DFT results

We ran DFT-LDA on TlF (Fm-3m) and found that its average volume per atom is 19.7 Å³/atom. When TlF (Pma2) is measured, the volume is 20.52 Å³/atom (diffraction).
We ran rigid-ion Morse (force field) on scandium aluminate (ScAlO₃) (R32) (under uniaxial strain of +1% in the [0001] direction) and found that its average volume per atom is 10.1 Å³/atom. In experiments on unstrained ScAlO3 (Pnma), the volume is 9.30 Å³/atom (293 K, diffraction).
When the gallium scandium nitride Ga₂ScN₃ (P3m1) is calculated with PET-OMAD-S (machine-learned potential), the average volume per atom is 12.3 Å³/atom.
When W2CrMoO12 (Imm2) is calculated with PET-OMat-S (machine-learned potential), the average volume per atom is 14.0 Å³/atom.
When HfZr (P-6m2) (+1% biaxial strain in the (0001) plane) is calculated with DFT-LDA, the average volume per atom is 21.5 Å³/atom.
When the lead germanide PbGe₅ (P3m1) is calculated with MACE-MPA-0 (machine-learned potential), the average volume per atom is 26.1 Å³/atom.
We ran DFT (PBEsol) on BeCe₂As₂Te (P-6m2) and found that its average volume per atom is 30.8 Å³/atom.
We ran r2SCAN meta-GGA on B33 ZrNi (Cmcm) and found that its average volume per atom is 16.5 Å³/atom. In the lab, it shows a volume of 16.65 Å³/atom (diffraction).
When Li₂FeP₂S₆ (P312) is calculated with DFT (PBEsol), the average volume per atom is 17.9 Å³/atom.
We ran r²SCAN+rVV10 on the tungsten molybdenum selenide WMoSe₄ (P-6m2) (+4.5% isotropic strain within the (0001) plane) and found that its average volume per atom is 22.1 Å³/atom.
We ran DFT (PBEsol) on FeB-type hafnium monosilicide and found that its average volume per atom is 16.7 Å³/atom. Experiment gives it a volume of 16.97 Å³/atom (diffraction).
We ran DFT (PBEsol) on PtNi₃GeSi₃ (Pm) (under uniaxial strain of +1% in the [100] direction) and found that its average volume per atom is 13.0 Å³/atom.
When delta-TaN (Fm-3m) is calculated with DFT (PBE), the average volume per atom is 10.8 Å³/atom. Experimentally, TaN (P6/mmm) has a volume of 11.31 Å³/atom (diffraction).
When GeSi2O6 (C2) (+1.6% uniaxial strain along [100]) is calculated with DFT (PBEsol), the average volume per atom is 13.2 Å³/atom.
When the tin lead germanide SnPbGe₂ (Pmn2₁) is calculated with r2SCAN meta-GGA, the average volume per atom is 30.3 Å³/atom.
When Al₃As₂Sb (P3m1) is calculated with DFT (PBE), the average volume per atom is 25.8 Å³/atom.